Q: What does r2SCAN give for ThAlPt₂ (space group Cmcm)?
A: The density is 13.25 g cm⁻³, the nearest-neighbor distance averaged over all atoms is 2.696 Å, the b lattice parameter is 11.31 Å, the cell parameter along the c axis is 4.304 Å, the mean bond length at the Pt site for 12-fold coordination is 3.068 Å and the mean bond length at the Al site for 12-fold coordination is 2.974 Å.

Q: What does r2SCAN give for the (010) monoclinic ZrO₂ surface (5.2 Å film)?
A: The computed bandgap is 2.66 eV.
In the lab, bulk ZrO2 (P21/c) shows a band gap of 5.5 eV.

Q: What does rev-vdW-DF2 give for an atomically thin sheet of WSSe (space group Imm2) (1 layer)?
A: The energy of cleavage is 0.42 J/m^2.

Q: What does HSE06@PBE give for the (110) surface of LuNbO4 (space group I41/amd) (5.0 Å film)?
A: The CBM depth below vacuum is 3.20 eV.

Task: estimate the PBE result for the (10-11) surface of TaN (space group P-62m) (4.9 Å film).
Answer: work function Φ 4.00 eV
When TaN (phase not stated) is measured, the work function is 4.3 eV (film, approximate, gate metal).

Task: estimate the PBE result for the (010) KHS surface (space group P2₁/m) (7.3 Å film).
Answer: computed bandgap 3.02 eV

Q: What does r2SCAN give for an atomically thin sheet of Pb₃Si₂C₃ (space group P3m1) (2 layers) (remark: doubtful)?
A: The work function Φ is 4.03 eV.

Task: estimate the PBEsol result for SiC (space group Pm) (remark: doubtful: it includes the strain energy of another functional's geometry).
Answer: enthalpy of formation 0.44 eV per atom
Experimentally, SiC (3C, F-43m) has a formation enthalpy of -62.7 kJ/mol, or -0.325 eV/atom (298 K).

Task: estimate the optB88-vdW result for tungsten at the hafnium position (W_Hf) (site 1 of 2) in Hf₃TiN₄ (space group Pmmm) (1 in 12) (remark: doubtful: it includes the strain energy of another functional's geometry).
Answer: substitution energy E_sub 3.61 eV

Q: What does r2SCAN give for the neutral silicon vacancy (V_Si) in SnGeSi₂O₈ (space group Cmmm) (24-atom cell)?
A: The net magnetic moment of the simulation cell (spin only) is 4 μ_B and the maximum site-projected spin moment is 0.573 μ_B.

Q: What does MACE-MPA-0 (machine-learned potential) give for the (110) surface of orthorhombic tridymite (SiO2) (space group C2221) (4.4 Å film)?
A: The surface energy per unit area is 0.57 J/m^2.
In the lab, SiO2 (amorphous) shows a mean surface energy of 0.27 J/m² (surface enthalpy).

Q: What does r2SCAN give for willemite-II Si₃N₄?
A: The computed max. energy gap near EF is 4.704 eV and the computed energy gap between occupied and unoccupied states is 4.704 eV.
When Si3N4 (amorphous) is measured, the band gap is 5.0 eV (298 K).